First-principles data

At the HSE level, La$_3$As$_2$S (space group #71) shows a cell volume per atom of 28.1 Å³/atom.
At the HSE level, CaSc$_2$ZrO$_6$ (space group #146) (under +3.6% shear between [11-20] and [0001]) shows a calculated bandgap of 6.07 eV.
According to TPSS, In$_2$Al$_2$AsSb$_3$ (space group #115) (remark: doubtful: the gap is so narrow that the bands may be inverted) has a m$_e$* of 0.03 m0.
At the r2SCAN+rVV10 level, ZrMoSe2Te2 (space group P-6m2) (remark: without LO-TO splitting) shows a maximum zone-center phonon frequency (no LO-TO splitting) of 319 cm⁻¹.
According to GGA-PBEsol, NaGaSSe (space group #24) has a low-frequency dielectric constant of 9.1.
According to r²SCAN, Tl$_2$PdCl$_3$Br (space group #38) (+0.8% uniaxial deformation along [001]) (remark: without LO-TO splitting) has a maximum zone-center phonon frequency (no LO-TO splitting) of 313 cm⁻¹.
At the r²SCAN level, Co$_2$Sn$_3$ (space group #164) shows a density of states within about 0.2 eV of the Fermi energy of 0.447 states/eV per atom.
At the WC level, delafossite silver indium oxide (space group #166) (-2% uniaxial deformation along [11-20]) (remark: without LO-TO splitting) shows a maximum zone-center phonon frequency (no LO-TO splitting) of 602 cm⁻¹. Experimentally, unstrained AgInO2 (3-layer polytype, R-3m) has a highest zone-centre phonon of 614 cm⁻¹ (powder, Raman).